| crystal | symmetry | system | theory | remark | result | lab value |
|---|---|---|---|---|---|---|
| Nb$_2$CN | #156 | (11$\bar{2}$0) surface plane, 8.1 Å thin film | r2SCAN | - | calculated band gap 0.00 eV | - |
| TaS | #187 | (11$\bar{2}$0) surface plane, 8.2 Å thin film | BLYP | - | density of states within about 0.2 eV of the Fermi level 0.742 states/eV per atom | - |
| Y3Sc2InN6 | Pm | - | PBEsol | - | lattice constant a 5.763 Å; lattice constant b 3.329 Å; lattice constant c 8.138 Å | - |
| MgLiBi | #216 | - | PBEsol | - | lattice constant a 6.480 Å; density 5.863 g/cm³; mean distance to the nearest neighbour 2.806 Å; shortest distance between two atoms 2.806 Å | a = 6.74 Å (experimental value quoted from Pearson's Handbook) |
| WSTe | #160 | - | PBE+D3(BJ) | - | volume 20.3 Å³/atom | - |
| Ru3Ni | Cmc21 | - | MACE-MPA-0 (machine-learned potential) | - | bulk modulus 303 GPa | - |
| Bi$_2$Te$_3$ | #166 | nanosheet, layer number N = 1 | PBE+D3(BJ) | - | formation energy -0.14 eV/atom | - |
| ordered Sc$_{0.5}$In$_{0.5}$N | #166 | (10$\bar{1}$0) surface plane, 3.8 Å thin film | PBE | - | electron affinity 3.95 eV | - |
| ordered MgS$_{0.6}$Te$_{0.4}$ | #119 | (100) surface plane, 4.3 Å thin film | SevenNet-l3i5 (machine-learned potential) | - | surface energy 0.32 J/m2 | - |
| Fe$_2$CoMn | #123 | (110) surface plane, 3.9 Å thin film | PBEsol | - | density of states at the Fermi level 1.501 states/eV per atom; spin polarisation near the Fermi level -20.39 %; largest spin moment on one atom 2.826 μB | - |
| Ga$_2$AlAs$_2$Sb | #1 | neutral point defect $\mathrm{V_{Ga}}$ (site 3 of 4), 24 atoms/cell | PBE | - | mean outward shift of the defect site's first shell of neighbours -0.217 Å; largest shift of a host atom 0.565 Å | - |
| LaLuY$_2$O$_6$ | #8 | (010) surface plane, 5.5 Å thin film | PBEsol | - | ionization energy 3.96 eV | - |
| 1T-VTe$_2$ | #164 | nanosheet, 2L | LDA | - | density of states within about 0.2 eV of the Fermi level 0.826 states/eV per atom; largest spin moment on one atom 0.000 μB | - |
| Ca6MnN5 | P63/mcm | neutral Ca interstitial, 24-atom cell | PBEsol | - | net spin moment of the cell 6.001 μB; largest spin moment on one atom 2.031 μB | - |
| HfSn2S6 | R-3 | sheet, 1 layer | PBE+D3(BJ) | - | calculated band gap 1.02 eV | - |
| YSb$_2$O$_4$Br | #123 | - | MACE-MPA-0+D3(BJ) (machine-learned potential) | - | volume 15.9 Å³/atom | - |
| ordered Al$_{0.75}$In$_{0.25}$As$_{0.25}$Sb$_{0.75}$ | #160 | (11$\bar{2}$0) surface plane, 4.3 Å thin film | r2SCAN | - | electron affinity 3.40 eV | - |
| ordered Mg$_{0.75}$Cd$_{0.125}$Zn$_{0.125}$O | #123 | neutral point defect $\mathrm{Zn_{Mg}}$ (site 2 of 3), 32 atoms/cell | HSE06@PBE | - | calculated widest gap near the Fermi level 2.611 eV; calculated gap between filled and empty levels 2.611 eV | - |
| YGaO3 | R3c | - | SevenNet-l3i5 (machine-learned potential) | - | volume 11.8 Å³/atom | - |
| ordered CdTe$_{0.5}$S$_{0.5}$ | #115 | - | HSE06@PBE | - | calculated band gap 1.15 eV | - |
| In$_3$Al$_3$SbP$_2$As$_3$ | #157 | - | PBEsol | - | hole mass (harmonic mean over directions) 0.160 m_e; shear modulus (Hill average) 31.40 GPa; Young's modulus (Hill average) 81.01 GPa; highest zone-centre vibration of the computed cell 393.2 cm⁻¹; energy of mixing from InAlPAs and InAlSbAs in the P3m1 structure -9.097 meV/atom; Poisson's ratio (Hill average) 0.290 | - |
| SnSSe | #156 | nanosheet, 4L | LDA | doubtful | electron affinity 5.78 eV | - |
| Ga2CO | R3m | N substituting for O, 1 in 7 | PBEsol | - | lattice constant a 3.271 Å; lattice constant c 15.86 Å; mean distance from the doped site to its 4 nearest neighbours 1.977 Å; change in volume per atom -0.729 % | - |
| Ca$_2$GeO$_4$ | #14 | neutral point defect $\mathrm{Ge_{Ca}}$ (site 2 of 2), 28 atoms/cell | PBE+D3(BJ) | - | calculated widest gap near the Fermi level 3.266 eV; calculated gap between filled and empty levels 3.266 eV | - |